{"formula": "Tl3YS3", "sg": "P21/m", "xc": "r2SCAN+rVV10", "volume [Å³/atom]": 28}
{"formula": "Sr2Cu(AsO4)2", "sg": "C2/m", "case": "(20-1) face, terminated by Sr over O, from the bulk band edges", "xc": "hybrid DFT (HSE06)", "electron affinity [eV]": 2.1}
{"formula": "Sr3YRhO6", "sg": "R-3c", "case": "neutral Y vacancy, Y-rich", "xc": "DFT (r2SCAN)", "unrelaxed formation energy [eV]": 11.36, "change of net moment [μB]": 3}
{"formula": "AgAlTeS", "sg": "Cc", "case": "(110) face, terminated by Te over Al, from the bulk band edges", "xc": "hybrid DFT (HSE06)", "electron affinity [eV]": 3.7}
{"formula": "AgMg2InSe4", "sg": "I-42m", "case": "F atom occupying a Se lattice site (F_Se)", "xc": "r2SCAN+rVV10 with HSE06 band edges", "unpaired electrons (charge +1)": 0.00, "unpaired electrons (charge 0)": 1, "unpaired electrons (charge -1)": 0.00}
{"formula": "antiferrodistortive strontium titanium oxide", "case": "(100) face, terminated by O over SrTiO, from the bulk band edges", "lab value": "SrTiO3 (perovskite, Pm-3m): electron affinity = 4.1 eV (single crystal)", "xc": "DFT (r2SCAN)", "electron affinity [eV]": 4.1}
{"formula": "orthorhombic TNSe", "case": "(010) face, terminated by 2 Se over 2 Se and Se", "xc": "r2SCAN+rVV10", "work function [eV]": 5.1}
{"formula": "La2Cu2O5", "sg": "Pbam", "xc": "DFT (r2SCAN)", "net magnetic moment [μB/atom]": 0.0}
{"formula": "rubidium bisulfate (RbHSO4)", "sg": "Pc", "case": "vacant H site (Va_H), on the 2a site, fractional coordinates 0.0, 0.43, 0.3", "xc": "r2SCAN with HSE06 band edges", "remark": "further charges may be stable", "unpaired electrons (charge 0)": 1, "unpaired electrons (charge -1)": 0.00}
{"formula": "α-quartz silicon dioxide", "sg": "P3221", "case": "B–Na defect pair (B_Si–Na_i)", "xc": "DFT (r2SCAN)", "transition level above valence band (+1/0) [eV]": 0.26}
{"formula": "cubic gallium(III) arsenide", "case": "interstitial Co atom (Co_i)", "xc": "DD-RSH-CAM", "remark": "further charges may be stable", "transition level above valence band (+2/+1) [eV]": 0.42, "transition level below conduction band (+2/+1) [eV]": 1.11}
{"formula": "CaAlO(BO3)", "sg": "Ccc2", "case": "vacant O site (Va_O), 8d site (0.15, 0.37, 0.73), growth conditions most favorable to the defect", "xc": "r2SCAN with HSE06 band edges", "remark": "further charges may be stable; From another starting structure this defect rearranged the whole cell, so a lower form exists, its energies are upper limits, and its levels may be wrong", "formation energy with Fermi level in mid gap [eV]": 1.31}